Q: What does DFT-LDA give for ordered Ga0.5Al0.5Sb [R3m]?
A: The cell volume per atom is 28.1 A^3/atom.

Task: estimate the DFT (PBEsol) result for LaScSi2O7 [C2] (at 12 GPa).
Answer: direction-averaged hole mass mh (harmonic mean) 1.520 m_e

Task: estimate the MS2 result for ordered Mg0.5Hg0.5Se0.5Te0.5 [P3m1] (remark: doubtful: it includes the strain energy of another functional's geometry).
Answer: ΔEf -0.59 eV per atom

Task: estimate the PW91 result for FeCo3 [P4/mmm] (+2% biaxial (100) strain at constant perpendicular cell length).
Answer: density of states N(E) averaged over approximately EF ± 0.2 eV 1.085 states/eV per atom, average vF 3.014 10⁵ m/s, spin polarisation in the vicinity of the Fermi level -69.46 % and largest on-site spin moment 2.676 μ_B

Q: What does DFT-LDA give for ordered W0.5Mo0.5Te2 [P21/m]?
A: The density of states N(E) averaged over approximately EF ± 0.4 eV is 0.340 states/eV per atom.

Task: estimate the DFT (PBE) result for RhCoPt2 [C2/m].
Answer: density of states N(E) averaged over approximately EF ± 0.2 eV 1.358 states/eV per atom, average vF 3.054 10⁵ m/s, spin polarisation in the vicinity of the Fermi level -18.91 % and largest on-site spin moment 1.994 μ_B

As measured, BaTiO3 (Pm-3m) has a volume of 12.86 Å³/atom (diffraction).
Q: What does DFT (PBE) give for cubic perovskite barium metatitanate?
A: The cell volume per atom is 13.1 A^3/atom.

As measured, unstrained Mn2Sn (P63/mmc) has a saturation moment per atom of 0.9 μB.
Q: What does DFT (PBE) give for Ni2In-type Mn2Sn [P63/mmc] (+1% uniaxial strain along [1-100], other dimensions held)?
A: The net spin moment is 2.01 μB per atom.

Q: What does SevenNet-0 (machine-learned potential) give for MgZn5S6 [R3]?
A: The lowest zone-center optical phonon frequency (negative if imaginary) is 79.12 cm^-1.

Task: estimate the DFT (PBE) result for ordered W0.5Mo1.5N [Imm2] ((001)-plane biaxial strain: +1.5%).
Answer: density of states N(E) averaged over approximately EF ± 0.2 eV 0.624 states/eV per atom, energy relative to the unstrained structure 6.863 meV per atom and average in-plane stress (tensile positive) 5.239 GPa

Task: estimate the DFT (PBE) result for CaMgPt3O8 [R3m].
Answer: cell volume per atom 12.8 A^3/atom

Q: What does DFT (PBE) give for berlinite aluminium orthophosphate [P3221] (under 10 GPa pressure) (remark: doubtful)?
A: The direction-averaged hole mass mh (harmonic mean) is 4.622 m_e.

Q: What does DFT (PBE) give for LuGaO3 [C2/m]?
A: The calculated minimum vertical band gap is 3.225 eV.

Task: estimate the r2SCAN meta-GGA result for AuCuSnBi [P3m1].
Answer: cell volume per atom 22.2 A^3/atom

Task: estimate the r2SCAN meta-GGA result for an atomically thin sheet of ordered W0.5Mo0.5STe (both in-plane lattice constants changed by +2.4%).
Answer: average nearest-neighbor distance ⟨dNN⟩ 2.519 Å, out-of-plane distance between the outermost atoms 3.588 Å, minimum distance from W to its nearest neighbors 2.397 Å and maximum first-shell W–neighbour separation r_max 2.397 Å

Q: What does HSE06@PBE give for ordered Cd0.5Zn0.5S [R3m]?
A: The calculated minimum vertical band gap is 2.235 eV.

Task: estimate the DFT (PBEsol) result for TaCuAl10 [R-3] (uniaxially strained by -2% along [0001]).
Answer: density of states N(E) averaged over approximately EF ± 0.4 eV 0.404 states/eV per atom, energy relative to the unstrained structure 3.245 meV per atom and applied uniaxial stress (σ > 0 for tension) -3.451 GPa

Task: estimate the DFT (PBE) result for HfZrCu2Si4 [P4mm] (-1% biaxial strain in the (001) plane).
Answer: density of states N(E) averaged over approximately EF ± 0.2 eV 0.384 states/eV per atom, energy relative to the unstrained structure 2.415 meV per atom and average in-plane stress (tensile positive) -2.506 GPa

Experimentally, unstrained AlP (sphalerite, F-43m) has a zone-centre TO phonon of 439 cm⁻¹ (298 K).
Q: What does DFT (PBE) give for zinc-blende aluminum monophosphide [F-43m] (lattice parameters set to GaP values) (remark: without LO-TO splitting)?
A: The ω_max(Γ) is 427 cm^-1.

Task: estimate the DFT (PBE) result for ordered SrS0.25Se0.75 [R-3m] ([11-20] axis strained by +1%, remaining dimensions unchanged).
Answer: direction-averaged hole mass mh (harmonic mean) 0.467 m_e, energy relative to the unstrained structure 0.642 meV per atom and applied uniaxial stress (σ > 0 for tension) 0.763 GPa

In experiments on unstrained SnO2 (P42/mnm), the volume is 11.91 Å³/atom (diffraction).
Q: What does PET-OMat-S (machine-learned potential) give for SnO2 [I4/m] (+1.6% uniaxial strain along [001])?
A: The cell volume per atom is 15.8 A^3/atom.

Task: estimate the DFT (PBEsol) result for a sheet of W2Se3S (+1% biaxial strain in its plane).
Answer: direction-averaged hole mass mh (harmonic mean) 0.427 m_e, energy relative to the unstrained structure 2.718 meV per atom and average in-plane stress (tensile positive) 1.543 N/m

Task: estimate the DFT (PBE) result for beryllium [P63/mmc] (remark: doubtful).
Answer: lowest zone-center optical phonon frequency (negative if imaginary) 494.4 cm^-1

Measurements on unstrained HfO2 (amorphous) find a band gap of 5.7 eV (electron energy loss spectroscopy).
Task: estimate the GW (G0W0@PBEsol) result for anatase hafnium(IV) oxide ((001)-plane biaxial strain: -1%).
Answer: calculated energy gap 6.59 eV

Q: What does DFT (PBE) give for PtPdSi [F-43m] (lattice parameters set to PtNiSi values)?
A: The lowest zone-center optical phonon frequency (negative if imaginary) is 212.3 cm^-1.

Task: estimate the DFT-LDA result for Y2HfSiO7 [Cm] (uniaxially strained by -0.5% along [001]) (remark: doubtful).
Answer: direction-averaged hole mass mh (harmonic mean) 1.614 m_e

Task: estimate the SevenNet-0 (machine-learned potential) result for KScZr2O6 [Pmm2].
Answer: cell volume per atom 14.7 A^3/atom

Q: What does vdW-DF give for WAsBr [P-6m2] (remark: doubtful: it includes the strain energy of another functional's geometry)?
A: The ΔEf is 0.20 eV per atom.

Task: estimate the DFT (PBE) result for Pt2PdNiGe4 [Pm].
Answer: cell volume per atom 16.0 A^3/atom

Q: What does DFT (PBEsol) give for TiAl2NbCo8 [P3m1]?
A: The ΔEf is -0.32 eV per atom.

Task: estimate the PET-OMat-S (machine-learned potential) result for ordered W0.375Mo0.625N [Cm] (remark: without LO-TO splitting).
Answer: ω_max(Γ) 597 cm^-1

Q: What does DFT (PBE) give for La3ScAg4 [Im-3m]?
A: The mass per unit volume is 7.071 g/cm3, the average nearest-neighbor distance ⟨dNN⟩ is 3.241 Å, the lattice parameter along the a axis is 7.486 Å and the mean distance between the lanthanum site and the 8 closest atoms is 3.241 Å.